With DFT (r2SCAN), we obtain for rhombohedral Ag6Cu (space group R-3m) a lattice parameter a of 2.878 Å, a c of 48.36 Å, a ρ of 10.21 g cm⁻³, a mean nearest-neighbour distance of 2.794 Å and a separation of the closest pair of atoms of 2.681 Å. With r2SCAN+D3(BJ), we obtain for Cl at the Se position (site 4 of 5) in trigonal Ga7AlTe3Se5 (space group P3m1) (20% Cl doping) a lattice parameter a of 3.890 Å, a c of 32.59 Å and a per-atom volume change ΔV/V0 of -1.050 %. With DFT-PBEsol, we obtain for tetragonal RbGdTe4 (space group P4/nbm) a lattice parameter a of 6.759 Å, a c of 9.085 Å, a ρ of 6.026 g cm⁻³, a mean nearest-neighbour distance of 3.026 Å and a separation of the closest pair of atoms of 2.811 Å. When it is measured, a = 6.859, c = 9.001 Å (diffraction). With DFT (r2SCAN), we obtain for orthorhombic Y2PdCu3Ga4 (space group C222) a lattice parameter a of 5.797 Å, a b-axis length of 5.814 Å and a c of 10.17 Å. With hybrid DFT (HSE06), we obtain for orthorhombic CsH2PO4 (CDP) (space group Fdd2) a lattice parameter a of 10.94 Å, a b-axis length of 11.39 Å, a c of 7.754 Å, a ρ of 3.163 g cm⁻³, a mean nearest-neighbour distance of 1.465 Å and a mean bond length at the P site for 4-fold coordination of 1.541 Å. Measurements on CsH2PO4 (monoclinic, P21/m) find a density of 3.2 g/cm³. Calculations on Ga at the Zn position in monoclinic CsRb3Zn2Sn2 (space group Pm) (substituted fraction x = 1/8) with DFT (r2SCAN) yield a lattice parameter a of 6.777 Å, a b-axis length of 6.723 Å, a c of 7.526 Å, an average of the 2 shortest interatomic distances from the doping site of 2.618 Å and a per-atom volume change ΔV/V0 of -0.324 %. Calculations on Sb at the Pb position in cubic LiZrRhPb (space group F-43m) (substituted fraction x = 1/8) with DFT (r2SCAN) yield a lattice parameter a of 6.520 Å, an average of the 8 shortest interatomic distances from the doping site of 2.778 Å and a per-atom volume change ΔV/V0 of -0.205 %. With DFT (r2SCAN), we obtain for P at the As position in triclinic InAl3AsSb3 (space group P1) (substituted fraction x = 1/4) a lattice parameter a of 4.333 Å, a b-axis length of 7.491 Å, a c of 7.518 Å, an average of the 4 shortest interatomic distances from the doping site of 2.463 Å and a per-atom volume change ΔV/V0 of -0.681 %. With DFT (r2SCAN), we obtain for Zr at the W position (next to 6 Si, 2 Ti and 4 W) in orthorhombic W2Ti3V3Si8 (space group Pmm2) (substituted fraction x = 1/4) a lattice parameter a of 3.088 Å, a b-axis length of 7.932 Å, a c of 9.331 Å, an average of the 12 shortest interatomic distances from the doping site of 2.836 Å and a per-atom volume change ΔV/V0 of 1.716 %. Calculations on monoclinic Zr2Cu2Ga3 (space group P21/m) with DFT (r2SCAN) yield a lattice parameter a of 4.035 Å, a b-axis length of 6.500 Å and a c of 8.942 Å. Calculations on tetragonal CdZn2Se3 (space group I-4m2) with DFT (r2SCAN) yield a lattice parameter a of 4.097 Å and a c of 17.62 Å. Calculations on Sc at the Sr position (site 2 of 3) in trigonal Sr3Mn2FeO9 (space group P3m1) (substituted fraction x = 1/9) with DFT (r2SCAN) yield a lattice parameter a of 5.378 Å, a c of 6.623 Å, an average of the 12 shortest interatomic distances from the doping site of 2.610 Å and a per-atom volume change ΔV/V0 of 0.132 %. Calculations on Pd at the Si position (next to 4 Hf and 4 Si) in monoclinic HfSi2 (hafnium disilicide) (space group C2/c) (substituted fraction x = 1/20) with DFT (r2SCAN) yield a lattice parameter a of 3.671 Å, a b-axis length of 14.54 Å, a c of 3.646 Å, an average of the 8 shortest interatomic distances from the doping site of 2.700 Å and a per-atom volume change ΔV/V0 of 0.205 %. Calculations on S at the N position (next to 6 W) in hexagonal W2MoN3 (space group P-6m2) (substituted fraction x = 1/12) with DFT-PBEsol yield a lattice parameter a of 2.880 Å, a c of 8.668 Å, an average of the 6 shortest interatomic distances from the doping site of 2.325 Å and a per-atom volume change ΔV/V0 of 3.400 %. With DFT (r2SCAN), we obtain for tetragonal Co2VGe2 (space group I4/mmm) a lattice parameter a of 3.711 Å, a c of 10.05 Å, a ρ of 7.538 g cm⁻³, a mean nearest-neighbour distance of 2.390 Å and a mean bond length at the Ge site for 5-fold coordination of 2.297 Å. Calculations on P at the S position (next to 1 Cu and 3 In) in rhombohedral CuInS2 (copper indium sulfide) (space group R3m) (substituted fraction x = 1/14) with DFT (r2SCAN) yield a lattice parameter a of 3.908 Å, a c of 19.30 Å, an average of the 4 shortest interatomic distances from the doping site of 2.433 Å and a per-atom volume change ΔV/V0 of 0.180 %. Calculations on Zr3Co2PdAl3 (space group P31m) with DFT (r2SCAN) yield a lattice parameter a of 6.980 Å and a c of 3.476 Å. Calculations on tetragonal CaNi2SiAs (space group I4mm) with DFT (r2SCAN) yield a lattice parameter a of 3.992 Å and a c of 9.777 Å. Calculations on orthorhombic Ti5In (space group Amm2) with DFT (r2SCAN) yield a lattice parameter a of 4.790 Å, a b-axis length of 2.970 Å, a c of 15.14 Å, a ρ of 5.462 g cm⁻³, a mean nearest-neighbour distance of 2.872 Å and a separation of the closest pair of atoms of 2.820 Å. Calculations on In at the Mg position (next to 3 Se and 1 Te) in monoclinic Mg2Cd4Se3Te3 (space group Cm) (substituted fraction x = 1/6) with DFT (r2SCAN) yield a lattice parameter a of 16.53 Å, a b-axis length of 4.485 Å, a c of 10.63 Å, an average of the 4 shortest interatomic distances from the doping site of 2.829 Å and a per-atom volume change ΔV/V0 of 1.406 %. With hybrid DFT (HSE06), we obtain for Na3LiWO5 (space group P-1) a lattice parameter a of 5.631 Å, a b-axis length of 5.981 Å and a c of 7.646 Å. Experiment gives it b = 6.025, c = 5.638 Å (single crystal, single-crystal X-ray diffraction, on the paper's own axes). Calculations on monoclinic Zn4S3Te (space group Cm) with DFT (r2SCAN) yield a lattice parameter a of 25.87 Å, a b-axis length of 3.944 Å and a c of 6.817 Å. Calculations on Y at the Sc position (site 1 of 2) in monoclinic CaSc4Se5 (space group C2/m) (substituted fraction x = 1/12) with DFT (r2SCAN) yield a lattice parameter a of 13.08 Å, a b-axis length of 3.935 Å, a c of 9.639 Å, an average of the 6 shortest interatomic distances from the doping site of 2.839 Å and a per-atom volume change ΔV/V0 of 1.219 %. Calculations on Sn substituting for Hf (next to 2 C and 4 N) in Hf3CN2 (space group P4/mmm) (1 in 24) with DFT (r2SCAN) yield a lattice parameter a of 3.234 Å, a c of 13.68 Å, an average of the 6 shortest interatomic distances from the doping site of 2.284 Å and a per-atom volume change ΔV/V0 of 0.342 %. Calculations on Bi substituting for Mg in MgZnSn2As4 (space group I-4) (1 in 5) with DFT (r2SCAN) yield a lattice parameter a of 6.018 Å, a c of 11.99 Å, an average of the 4 shortest interatomic distances from the doping site of 2.855 Å and a per-atom volume change ΔV/V0 of 2.553 %. Calculations on Cd at the Cu position in 3R β-CuCNS (25% Cd doping) with DFT (r2SCAN) yield a lattice parameter a of 4.025 Å, a c of 16.58 Å, an avg. dopant–NN distance of 2.302 Å and a per-atom volume change ΔV/V0 of 14.32 %. With DFT (r2SCAN), we obtain for Zn substituting for Si (next to 1 Ge, 4 Mo, 4 Si and 1 W) in W2MoGe3Si3 (space group Fmm2) (1 in 12) a lattice parameter a of 4.613 Å, a b-axis length of 4.613 Å, a c of 24.15 Å, an average of the 10 shortest interatomic distances from the doping site of 2.651 Å and a per-atom volume change ΔV/V0 of 0.382 %. With DFT (r2SCAN), we obtain for Al substituting for In (site 2 of 4) in In4Ga3P3Sb4 (space group P1) (1 in 8) a lattice parameter a of 4.286 Å, a b-axis length of 9.574 Å, a c of 10.50 Å, an average of the 4 shortest interatomic distances from the doping site of 2.646 Å and a per-atom volume change ΔV/V0 of -1.275 %. With DFT-PBEsol, we obtain for rhombohedral MnO (manganese monoxide) (space group R-3m) (at a (0001) biaxial strain of -3.6%) a lattice parameter a of 3.033 Å and a c of 7.598 Å. Measurements on unstrained MnO (NaCl type, rhombohedrally distorted, R-3m) find a = 4.45 Å. Calculations on orthorhombic TiAlIr2Co4 (space group Pmm2) with DFT-PBEsol yield a lattice parameter a of 3.657 Å, a b-axis length of 3.703 Å, a c of 7.072 Å, a ρ of 12.05 g cm⁻³, a mean nearest-neighbour distance of 2.492 Å and a mean bond length at the Al site for 12-fold coordination of 2.530 Å. Calculations on C15 NbCr2 (space group Fd-3m) with DFT (r2SCAN) yield a lattice parameter a of 6.914 Å. Measurements on it find a = 6.99 Å. With r2SCAN+D3(BJ), we obtain for N at the S position (site 6 of 10) in trigonal ZrTi2Sn2S10 (space group P3m1) (substituted fraction x = 1/30) a lattice parameter a of 3.561 Å, a c of 29.01 Å, an average of the 3 shortest interatomic distances from the doping site of 2.172 Å and a per-atom volume change ΔV/V0 of -0.957 %.